DFT results

Crystal & Symmetry & System & experiment & Method & Remark & Result \\
\hline
NbCo$_2$Cu$_3$Al$_2$ & P3m1 & - & - & DFT (r2SCAN) & - & ρ 7.224 g cm⁻³; nearest-neighbor distance averaged over all atoms 2.408 Å; unit-cell parameter a 4.017 Å; unit cell dimension c 7.490 Å; Co-site bond length averaged over the 11 nearest neighbours 2.548 Å \\
LaAg$_2$Ga$_2$ & I4/mmm & - & - & DFT (r2SCAN) & - & ρ 7.801 g cm⁻³; nearest-neighbor distance averaged over all atoms 2.713 Å; unit-cell parameter a 4.486 Å; unit cell dimension c 10.45 Å; Ga-site bond length averaged over the 5 nearest neighbours 2.600 Å \\
Sr5PbS6 & P-31m & - & - & DFT (r2SCAN) & - & ρ 4.170 g cm⁻³; nearest-neighbor distance averaged over all atoms 3.029 Å; unit-cell parameter a 7.253 Å; unit cell dimension c 7.322 Å; S-site bond length averaged over the 6 nearest neighbours 3.033 Å \\
Fe7Al & Fm-3m & - & - & DFT (PBEsol) & - & ρ 7.652 g cm⁻³; nearest-neighbor distance averaged over all atoms 2.522 Å; unit-cell parameter a 7.132 Å; Fe-site bond length averaged over the 12 nearest neighbours 2.522 Å \\
Hf$_4$TiSe$_8$Te$_2$ & P3m1 & - & - & r2SCAN+rVV10 & - & ρ 7.114 g cm⁻³; nearest-neighbor distance averaged over all atoms 2.674 Å; unit-cell parameter a 3.755 Å; unit cell dimension c 31.52 Å; Ti-site bond length averaged over the 6 nearest neighbours 2.602 Å \\
cadmium telluride (CdTe) & R$\bar{3}$m & - & CdTe (cubic, F-43m): density 5.86 g/cm³ & rev-vdW-DF2 & - & ρ 6.115 g cm⁻³; nearest-neighbor distance averaged over all atoms 2.857 Å; unit-cell parameter a 4.639 Å; unit cell dimension c 20.98 Å; Cd-site bond length averaged over the 4 nearest neighbours 2.902 Å \\
Po$_3$As$_2$ & R$\bar{3}$m & - & - & r2SCAN+D3(BJ) & - & ρ 8.690 g cm⁻³; nearest-neighbor distance averaged over all atoms 2.954 Å; unit-cell parameter a 4.190 Å; unit cell dimension c 29.28 Å; As-site bond length averaged over the 6 nearest neighbours 2.993 Å \\
lithium hexafluorotantalate (LiTaF$_6$) & P4$_2$/mcm & - & - & DFT (PBEsol) & - & ρ 5.112 g cm⁻³; nearest-neighbor distance averaged over all atoms 1.937 Å; unit-cell parameter a 4.702 Å \\
Ta$_3$Nb$_2$Rh & P4/mmm & - & - & DFT (r2SCAN) & - & ρ 13.32 g cm⁻³; nearest-neighbor distance averaged over all atoms 2.812 Å; unit-cell parameter a 3.267 Å; unit cell dimension c 9.711 Å; Nb-site bond length averaged over the 14 nearest neighbours 3.019 Å \\
VSn$_4$S$_6$Se$_4$ & P3m1 & - & - & r2SCAN+D3(BJ) & - & ρ 4.925 g cm⁻³; nearest-neighbor distance averaged over all atoms 2.578 Å; unit-cell parameter a 3.672 Å; unit cell dimension c 29.86 Å; V-site bond length averaged over the 6 nearest neighbours 2.502 Å \\
GdZn$_5$ & P6/mmm & - & a = 5.383, c = 4.215 Å (diffraction) & DFT (PBEsol) & - & ρ 8.132 g cm⁻³; nearest-neighbor distance averaged over all atoms 2.644 Å; unit-cell parameter a 5.248 Å; unit cell dimension c 4.146 Å; Gd-site bond length averaged over the 18 nearest neighbours 3.239 Å \\
GaAl4BAs6 & P3m1 & - & - & DFT (r2SCAN) & - & ρ 4.127 g cm⁻³; nearest-neighbor distance averaged over all atoms 2.357 Å; unit-cell parameter a 3.921 Å; unit cell dimension c 19.28 Å; Ga-site bond length averaged over the 4 nearest neighbours 2.426 Å \\
AgCuAlInSe$_4$ & I$\bar{4}$ & - & - & DFT (r2SCAN) & - & ρ 5.323 g cm⁻³; nearest-neighbor distance averaged over all atoms 2.467 Å; unit-cell parameter a 5.779 Å; unit cell dimension c 11.75 Å; Se-site bond length averaged over the 4 nearest neighbours 2.521 Å \\
diindium pentatelluride (In$_2$Te$_5$) & C2/m & - & - & DFT (PBEsol) & - & ρ 6.698 g cm⁻³; nearest-neighbor distance averaged over all atoms 3.013 Å; unit-cell parameter a 11.33 Å; length of lattice vector b 8.347 Å; unit cell dimension c 4.776 Å; angle between the a and c axes of the conventional cell 107.7 degrees \\
Ta$_4$ReWMnV & Pmm2 & - & - & DFT (PBEsol) & - & ρ 16.11 g cm⁻³; nearest-neighbor distance averaged over all atoms 2.676 Å; unit-cell parameter a 3.138 Å; length of lattice vector b 13.34 Å; unit cell dimension c 8.861 Å; V-site bond length averaged over the 8 nearest neighbours 2.725 Å \\
Sn$_5$ZnSe$_5$Te & Pmm2 & - & - & DFT (r2SCAN) & - & ρ 5.875 g cm⁻³; nearest-neighbor distance averaged over all atoms 2.804 Å; unit-cell parameter a 4.205 Å; length of lattice vector b 5.964 Å; unit cell dimension c 13.32 Å; Sn-site bond length averaged over the 4 nearest neighbours 2.937 Å \\
SnGeO$_3$ & Cmcm & - & - & hybrid DFT (HSE06) & - & ρ 6.030 g cm⁻³; nearest-neighbor distance averaged over all atoms 1.982 Å; unit-cell parameter a 2.907 Å; length of lattice vector b 12.06 Å; unit cell dimension c 7.523 Å; Sn-site bond length averaged over the 8 nearest neighbours 2.665 Å \\
Ba$_4$Co$_2$AuZn & P$\bar{6}$m2 & - & - & DFT (r2SCAN) & - & ρ 5.163 g cm⁻³; nearest-neighbor distance averaged over all atoms 2.979 Å; unit-cell parameter a 4.472 Å; unit cell dimension c 17.26 Å; Co-site bond length averaged over the 3 nearest neighbours 2.582 Å \\
bismuth germanate (Bi$_4$Ge$_3$O$_{12}$) & I4/mmm & - & Bi4Ge3O12 (I-43d): density 7.13 g/cm³ (undoped) & r2SCAN+D3(BJ) & - & ρ 9.199 g cm⁻³; nearest-neighbor distance averaged over all atoms 1.996 Å; unit-cell parameter a 3.698 Å; unit cell dimension c 32.88 Å; mean distance between the Ge site and its first-shell neighbors 1.871 Å \\
Fe$_2$NiZnP & P4/mmm & - & - & DFT (PBEsol) & not the ground state & ρ 6.412 g cm⁻³; nearest-neighbor distance averaged over all atoms 2.219 Å; unit-cell parameter a 4.111 Å; unit cell dimension c 4.086 Å; P-site bond length averaged over the 6 nearest neighbours 2.052 Å \\
RuIrNi3Al5 & P-1 & P-1 order with 33% unlike pairs & - & DFT (r2SCAN) & - & ρ 7.436 g cm⁻³; nearest-neighbor distance averaged over all atoms 2.431 Å; unit-cell parameter a 6.067 Å; length of lattice vector b 6.558 Å; unit cell dimension c 7.959 Å \\
TaIr & P4/nmm & - & - & DFT (r2SCAN) & - & ρ 18.76 g cm⁻³; nearest-neighbor distance averaged over all atoms 2.643 Å; unit-cell parameter a 3.350 Å; unit cell dimension c 5.885 Å; Ir-site bond length averaged over the 14 nearest neighbours 2.971 Å \\
MgNi$_4$Sb$_2$ & R$\bar{3}$m & - & - & DFT (PBEsol) & - & ρ 7.559 g cm⁻³; nearest-neighbor distance averaged over all atoms 2.507 Å; unit-cell parameter a 4.079 Å; unit cell dimension c 22.99 Å; Mg-site bond length averaged over the 14 nearest neighbours 3.272 Å \\
Ta$_2$Ni$_{12}$AlGa & I4/mmm & - & - & DFT (PBEsol) & - & ρ 10.59 g cm⁻³; nearest-neighbor distance averaged over all atoms 2.512 Å; unit-cell parameter a 5.068 Å; unit cell dimension c 14.20 Å; Ni-site bond length averaged over the 12 nearest neighbours 2.526 Å \\
LiAgF$_2$ & Pmma & - & - & DFT (r2SCAN) & - & ρ 4.844 g cm⁻³; nearest-neighbor distance averaged over all atoms 2.221 Å; unit-cell parameter a 5.706 Å; length of lattice vector b 2.943 Å; unit cell dimension c 6.237 Å; Li-site bond length averaged over the 6 nearest neighbours 2.394 Å \\
MgGeS3 & C2/c & - & - & DFT (r2SCAN) & - & ρ 3.078 g cm⁻³; nearest-neighbor distance averaged over all atoms 2.266 Å; unit-cell parameter a 12.03 Å; length of lattice vector b 11.19 Å; unit cell dimension c 6.350 Å; angle between the a and c axes of the conventional cell 102.9 degrees \\
Ge$_4$TeF$_6$ & R3 & - & - & r2SCAN+rVV10 & - & ρ 4.248 g cm⁻³; nearest-neighbor distance averaged over all atoms 1.967 Å; unit-cell parameter a 8.651 Å; unit cell dimension c 9.628 Å; Te-site bond length averaged over the 3 nearest neighbours 2.851 Å \\
TiBi & P6$_3$/mmc & initially NiAs-type & - & DFT (r2SCAN) & - & ρ 8.937 g cm⁻³; nearest-neighbor distance averaged over all atoms 2.885 Å; unit-cell parameter a 4.210 Å; unit cell dimension c 6.219 Å; shortest interatomic distance involving Bi 2.885 Å \\
Ti$_2$MnRh$_2$NiGa$_2$ & P$\bar{4}$m2 & - & - & DFT (r2SCAN) & - & ρ 8.700 g cm⁻³; nearest-neighbor distance averaged over all atoms 2.568 Å; unit-cell parameter a 4.188 Å; unit cell dimension c 6.036 Å; Ni-site bond length averaged over the 14 nearest neighbours 2.762 Å \\
Ti3Ga4 & Immm & - & - & DFT (PBEsol) & - & ρ 6.487 g cm⁻³; nearest-neighbor distance averaged over all atoms 2.548 Å; unit-cell parameter a 3.030 Å; length of lattice vector b 4.066 Å; unit cell dimension c 17.56 Å; mean distance between the Ti site and its first-shell neighbors 2.804 Å \\
Sn$_3$Hf$_3$C$_4$Ge$_2$ & Pmm2 & - & - & DFT (r2SCAN) & - & ρ 7.731 g cm⁻³; nearest-neighbor distance averaged over all atoms 2.276 Å; unit-cell parameter a 3.658 Å; length of lattice vector b 3.806 Å; unit cell dimension c 16.74 Å; mean distance between the Hf site and its first-shell neighbors 2.179 Å \\
Zr4P & Pm-3m & - & - & DFT (r2SCAN) & - & ρ 5.548 g cm⁻³; nearest-neighbor distance averaged over all atoms 2.659 Å; unit-cell parameter a 4.912 Å; P-site bond length averaged over the 6 nearest neighbours 2.456 Å \\